First-principles data

Cd1 Li1 Na1 O2 [P3m1] was studied in MACE-MPA-0 (machine-learned potential), where its volume equals 12.9 Å³ per atom.
Al1 Ge1 Ta4 [I422] was studied in HSE06, where its volume equals 16.8 Å³ per atom.
Fe3 O5 Sr2 [Cmmm] was studied in PBEsol (remark: doubtful), where its volume equals 12.7 Å³ per atom.
Within HSE06+D3(BJ), GeGaSbSe [P3m1] is found to have a volume of 25.9 Å³ per atom.
scandium monosilicide [Pnma] was studied in r²SCAN-L, where its volume equals 17.9 Å³ per atom.
Ba5Bi2O2 [P4/mmm] was studied in LDA, where its volume equals 32.1 Å³ per atom.
H6 Ir1 Li1 Pb1 [F-43m] was studied in LDA, where its volume equals 10.2 Å³ per atom.
Within r2SCAN, Ba2 Mg1 S4 Sr1 [P2/m] is found to have a volume of 27.7 Å³ per atom.
Ag1 Cu1 Sb1 [F-43m] (-4.5% equibiaxial strain in (001)) was studied in PET-OMAD-S (machine-learned potential), where its volume equals 18.5 Å³ per atom.
C2Cl4S2 [P21/c] was studied in rVV10, where its volume equals 21.3 Å³ per atom.
Within PBEsol, barium disulfide [Immm] is found to have a volume of 29.0 Å³ per atom. Experiment gives BaS2 (C2/c) a volume of 29.04 Å³/atom (diffraction).
In2Bi2Te5 [P-3m1] was studied in HSE06+D3(BJ), where its volume equals 30.3 Å³ per atom.
Mo2Pt2Se7Te [P3m1] was studied in rVV10, where its volume equals 22.9 Å³ per atom.
Within LDA, Mg1 Pb3 Se2 Te2 [R3m] (+2% equibiaxial strain in (10-10)) is found to have a volume of 28.8 Å³ per atom.
Within optB88-vdW, Ag1 La2 Pt1 Zn4 [Amm2] is found to have a volume of 20.2 Å³ per atom.
Within PET-OMAD-S (machine-learned potential), Ag3 I4 Li1 [I-42m] (+1% equibiaxial strain in (001)) is found to have a volume of 33.4 Å³ per atom.
Al1 Bi1 Cs1 H1 [P3m1] was studied in SevenNet-l3i5 (machine-learned potential), where its volume equals 31.8 Å³ per atom.
Within r2SCAN, As1 Cu1 Ga2 S2 [I-4m2] (-1% strain applied along the [100] axis) is found to have a volume of 19.9 Å³ per atom.
Al3 Rh2 Ta1 [P4/mmm] was studied in mBEEF, where its volume equals 14.0 Å³ per atom.
Ag2 Ga2 S1 Se1 Te2 [C2] was studied in PBE0+SOC, where its volume equals 26.9 Å³ per atom.
Within PBEsol, K1 Mg1 Sb1 [P4/nmm] is found to have a volume of 31.3 Å³ per atom. When K1 Mg1 Sb1 (P4/nmm) is measured, the volume is 31.65 Å³/atom (diffraction).
Within PBEsol, Ca2VO3 [C2/m] is found to have a volume of 11.8 Å³ per atom.
Hf1 Mg1 Zn1 [P4/nmm] was studied in SOGGA11, where its volume equals 20.5 Å³ per atom.
Within HSEsol, Al1 Cu1 Ta1 [Imma] is found to have a volume of 14.1 Å³ per atom.
Bi1 Fe1 Te1 [P21/c] was studied in LDA+U, where its volume equals 20.8 Å³ per atom.
Within r²SCAN+rVV10+SOC, thallium chloride [Cmcm] is found to have a volume of 29.2 Å³ per atom. Experimentally, TlCl (Pm-3m) has a volume of 29.68 Å³/atom (diffraction).
GaMoO4F [P4/nmm] was studied in r²SCAN+D3(BJ)-ATM, where its volume equals 13.0 Å³ per atom.
Within r2SCAN, Pb1 Sn1 Te2 [R3m] is found to have a volume of 35.4 Å³ per atom.
Ti8Mo2NiPt [I4/mmm] (-0.75% biaxial strain in the (100) plane) was studied in r2SCAN, where its volume equals 15.6 Å³ per atom.
S1 Sn3 Te5 [P3m1] was studied in BEEF-vdW, where its volume equals 31.2 Å³ per atom.
Within LDA, Ca1 Sn1 Te2 [P4/mmm] is found to have a volume of 30.5 Å³ per atom.
Al1 Ir1 [P4/mmm] was studied in LDA, where its volume equals 13.1 Å³ per atom.